{"compound": "tetragonal RbMg4As3", "space_group": "P4/mmm", "system": "lattice fixed to that of RbMg4Sb3", "method": "PBEsol+D3(BJ)", "mh* (harmonic average over directions) [m0]": 0.760}
{"compound": "cubic Cs2RbRhO6", "space_group": "Fm-3m", "method": "GGA-PBEsol", "volume [Å³ per atom]": 18.6}
{"compound": "monoclinic Ag2InBi2", "space_group": "P21/m", "method": "GGA-PBEsol", "volume [Å³ per atom]": 25.0}
{"compound": "rhombohedral Ca4ZnSe5", "space_group": "R-3m", "method": "GGA-PBEsol", "conduction-band effective mass [m0]": 0.44}
{"compound": "rhombohedral Co2NiAl2", "space_group": "R3m", "method": "AM05", "net spin moment [Bohr magnetons per atom]": 0.40}
{"compound": "Au5Ag4Sb", "space_group": "P3m1", "method": "LDA", "remark": "doubtful: it includes the strain energy of another functional's geometry", "formation energy from the elements [eV atom⁻¹]": 0.28}
{"compound": "tetragonal Mn5Pt4Au", "space_group": "P4/mmm", "method": "r²SCAN", "remark": "not the ground state; doubtful", "spin polarization near the Fermi level [%]": -15.25}
{"compound": "CrV2ZnN", "space_group": "P4/mmm", "method": "r²SCAN", "remark": "doubtful", "net spin moment [Bohr magnetons per atom]": 0.10}
{"compound": "tetragonal strontium tungstate", "space_group": "I41/amd", "method": "DD-r2SCANH", "calculated lowest direct bandgap [eV]": 7.878}
{"compound": "rhombohedral SrNiCl6", "space_group": "R-3", "method": "PET-OMAD-S (machine-learned potential)", "single-crystal elastic constant C11 [GPa]": 36.86, "single-crystal elastic constant C12 [GPa]": 25.19, "single-crystal elastic constant C13 [GPa]": 22.84, "single-crystal elastic constant C33 [GPa]": 51.50, "single-crystal elastic constant C44 [GPa]": 11.82}
{"compound": "hexagonal iron diboride", "space_group": "P6/mmm", "system": "lattice fixed to that of AlB2", "method": "r²SCAN", "N(E) within ~0.2 eV of EF [states/eV per atom]": 0.348, "mean carrier speed at the Fermi energy [10⁵ m/s]": 4.458, "spin polarization near the Fermi level [%]": -55.70, "largest atomic spin magnetic moment [Bohr magnetons]": 3.124}
{"compound": "α-WSnO4", "system": "applied [001]–[100] shear of +4.5%", "experimental value": "unstrained WSnO4 (α, Pnna): band gap = 1.7 eV (approximate)", "method": "vdW-DF-C09", "calculated electronic band gap [eV]": 1.53}
{"compound": "Rh3Au5", "space_group": "I-4m2", "method": "GGA-PBEsol", "N(E) within ~0.2 eV of EF [states/eV per atom]": 1.228}
{"compound": "Hf2SnSe6", "space_group": "C2/m", "method": "HSE", "calculated lowest direct bandgap [eV]": 1.513}
{"compound": "ScInGaAlS6", "space_group": "R3", "method": "HSE", "formation energy from the elements [eV atom⁻¹]": -1.05}
{"compound": "Y3NiZn2Al3", "space_group": "P-62m", "method": "PBEsol+DMFT", "long-time d-shell moment in the paramagnet (maximum over sites) [Bohr magnetons]": 0.034, "instantaneous d-shell moment (maximum over sites) [Bohr magnetons]": 0.996, "quasiparticle mass enhancement factor m*/mb": 1.019}
{"compound": "monoclinic cuprous telluride", "space_group": "C2/m", "experimental value": "Cu2Te (phase not stated): formation enthalpy = -10 kcal/mol, or -0.145 eV/atom (298 K)", "method": "vdW-DF3-opt2", "formation energy from the elements [eV atom⁻¹]": 0.00}
{"compound": "Pt4Te3Se5", "space_group": "Pm", "method": "MS-B86bl", "remark": "doubtful: it includes the strain energy of another functional's geometry", "formation energy from the elements [eV atom⁻¹]": -0.29}
{"compound": "monoclinic In5AlP4Sb2", "space_group": "Cm", "system": "+1% uniaxial deformation along [010]", "method": "r²SCAN", "volume [Å³ per atom]": 27.9}
{"compound": "cubic Ba2TlSbO6", "space_group": "Fm-3m", "method": "PBEsol+D3(BJ)", "calculated electronic band gap [eV]": 0.00}
{"compound": "orthorhombic LaBi2", "space_group": "Cmce", "method": "SevenNet-l3i5 (machine-learned potential)", "incompressibility [GPa]": 48}
{"compound": "rhombohedral LaCrH6", "space_group": "R-3m", "method": "GGA-PBEsol", "formation energy from the elements [eV atom⁻¹]": -0.23}
{"compound": "orthorhombic CuCo5", "space_group": "Cmmm", "method": "MACE-MPA-0 (machine-learned potential)", "volume [Å³ per atom]": 11.1}
{"compound": "orthorhombic LaPd2P", "space_group": "Cmmm", "method": "GGA-PBEsol", "volume [Å³ per atom]": 19.0}
{"compound": "monoclinic ordered AgCdIn0.5Ga0.5", "space_group": "Pm", "system": "+3.6% biaxial strain parallel to (001)", "method": "SCAN+rVV10", "calculated electronic band gap [eV]": 0.00}
{"compound": "Hg2CuTi-type Mn2CoGe", "experimental value": "saturation moment per atom = 0.7475 μB (polycrystal, 5 K, SQUID)", "method": "r²SCAN", "net spin moment [Bohr magnetons per atom]": 1.84}
{"compound": "trigonal Ba2MnO3", "space_group": "P-3m1", "method": "optB86b-vdW", "largest atomic spin magnetic moment [Bohr magnetons]": 4.443}
{"compound": "monoclinic ordered Sr0.5Ca0.5P2", "space_group": "C2", "system": "under 3 GPa", "method": "r2SCAN+rVV10", "remark": "doubtful: the k-mesh, or the interpolation on it, may be too coarse", "N(E) within ~0.2 eV of EF [states/eV per atom]": 0.233}
{"compound": "monoclinic In2Sc3GaN6", "space_group": "Pm", "method": "r²SCAN", "formation energy from the elements [eV atom⁻¹]": -1.08}
{"compound": "orthorhombic Cr2AuN", "space_group": "Pmmn", "method": "PET-OMat-S (machine-learned potential)", "remark": "not the ground state", "polycrystalline shear modulus in the Voigt-Reuss-Hill approximation [GPa]": 65.21, "polycrystalline Young's modulus (Hill) [GPa]": 166.4, "ν (Hill average)": 0.276, "longitudinal sound velocity vl (polycrystalline) [km s⁻¹]": 4.415, "polycrystalline transverse sound velocity [km s⁻¹]": 2.456, "Debye temperature from elastic constants [K]": 354.7}
{"compound": "hexagonal La3TiSb5", "space_group": "P63/mcm", "experimental value": "a = 9.532 Å (295 K, powder X-ray diffraction)", "method": "GGA-PBEsol", "lattice parameter a [Å]": 9.429, "cell parameter along the c axis [Å]": 6.226, "crystal density [g/cm^3]": 7.436, "average nearest-neighbor distance ⟨dNN⟩ [Å]": 3.012}
{"compound": "rhombohedral Sc2AlCo3", "space_group": "R-3m", "system": "lattice fixed to that of Sc2FeCo3", "method": "HSE", "N(E) within ~0.2 eV of EF [states/eV per atom]": 0.687}